DD-r2SCANH predicts that tetragonal Li2PbGeS4 (space group I-42m, No. 121) (+1.2% uniaxial strain along [001]) has a calculated band-gap energy of 3.44 eV. When unstrained Li2PbGeS4 (I-42m) is measured, the band gap is 2.41 eV.

HSE06 predicts that monoclinic SrP3 (space group C2/m, No. 12) has a calculated band-gap energy of 1.16 eV.

rSCAN predicts that open-framework silicon (Si24) (-0.8% uniaxial strain along [010]) has a calculated band-gap energy of 0.59 eV. In experiments on unstrained Si (Si24, orthorhombic, Cmcm), the band gap is 1.3 eV (direct, approximate value).

r2SCAN predicts that orthorhombic ZnSnAsSb (space group I212121, No. 24) has a calculated band-gap energy of 0.00 eV.

DSH predicts that 2H delafossite silver aluminate (+3.38% shear strain between [11-20] and [0001]) has a calculated band-gap energy of 3.35 eV. As measured, unstrained AgAlO2 (Pna21) has a band gap of 2.83 eV.

HSEsol gives triclinic MgCdSn2P2As2 (space group P1, No. 1) (+3% uniaxial strain along [100]) a calculated band-gap energy of 1.16 eV.

HSE12 predicts that rhombohedral BaBi2O4 (space group R-3m, No. 166) has a calculated band-gap energy of 2.34 eV.

GW (G₀W₀@r2SCAN) gives monoclinic ScHOSe (space group P21/m, No. 11) a calculated band-gap energy of 2.90 eV.

sX-LDA predicts that rhombohedral CdLa2SiO6 (space group R-3, No. 148) has a calculated band-gap energy of 5.37 eV.

RS-DDH predicts that cubic rubidium auride (RbAu) (space group Fm-3m, No. 225) has a calculated band-gap energy of 3.51 eV.

PBEsol gives rhombohedral InAl3AsBi3 (space group R3m, No. 160) a calculated band-gap energy of 0.00 eV.

r2SCAN+SOC predicts that orthorhombic Ru2N (space group Pnnm, No. 58) (on the lattice of Ru2C) has a calculated band-gap energy of 0.00 eV.